Simulation summary

Task: estimate the r²SCAN result for La2Ti2O7 (P21).
Answer: cell volume per atom 13 Å³ per atom
In the lab, it shows a volume of 12.65 Å³/atom (diffraction).